* Zn2C [Fm-3m]: TM power reflection coefficient at 589 nm 41.21 %, refractive index at 589 nm 4.032, extinction coefficient κ (λ = 589 nm) 1.454, refractive index at 193 nm 1.838, extinction coefficient κ (λ = 193 nm) 3.010
* orthorhombic In$_{3}$Ga$_{3}$As$_{2}$Sb$_{4}$ [C222], 2 + 2 superlattice: HSE06 formation energy from the elements 0.03 eV per atom
* tetragonal Li$_{4}$Ni [I4/mmm]: LDA theoretical electronic band gap 0.00 eV
* rhombohedral ZnAsP [R3m]: MACE-MPA-0 (machine-learned potential) stiffness matrix element C11 86.05 GPa, stiffness matrix element C12 45.01 GPa, stiffness matrix element C13 25.72 GPa, stiffness matrix element C33 84.71 GPa, stiffness matrix element C44 -2.42 GPa, highest phonon frequency at q = 0 for the cell used in the calculation 260.5 cm⁻¹
* tetragonal Fe$_{2}$PtPdSi$_{2}$ [P4mm]: MS0 net spin moment 0.63 Bohr magnetons per atom
* D019 WIr3 [P63/mmc]: MACE-MPA-0 (machine-learned potential) volume per atom 14.7 Å³/atom [experiment: volume 14.35 Å³/atom (diffraction)]
* tetragonal CrMoB [P4/nbm], 2 + 2 superlattice: TM (remark: doubtful: it includes the strain energy of another functional's geometry) formation energy from the elements -0.34 eV per atom
* CrSCl, free-standing 2D crystal: LDA (VWN) largest local magnetic moment (spin contribution) 2.795 μ_B
* tetragonal Fe$_{3}$Co$_{2}$Ir$_{2}$Cu [P4mm], 1 + 1 superlattice: MACE-MPA-0 (machine-learned potential) arithmetic mean of the Voigt and Reuss shear moduli 74.47 GPa, Hill-averaged Young's modulus 198.8 GPa, highest phonon frequency at q = 0 for the cell used in the calculation 253.4 cm⁻¹, ν$_{H}$ 0.335, aggregate compressional wave velocity V$_{P}$ 4.979 km/s, transverse elastic wave velocity in the polycrystal 2.481 km/s
* orthorhombic Rb$_{2}$Pt$_{3}$Se$_{4}$ [Fmmm]: r2SCAN formation energy from the elements -0.80 eV per atom
* orthorhombic TiTa [Pmmn]: PBEsol density of states within about 0.4 eV of the Fermi energy 1.450 states/eV per atom
* tetragonal SrPt$_{2}$Sb$_{2}$ [P4/nmm]: PET-MAD-S 1.6 (machine-learned potential) volume per atom 23.4 Å³/atom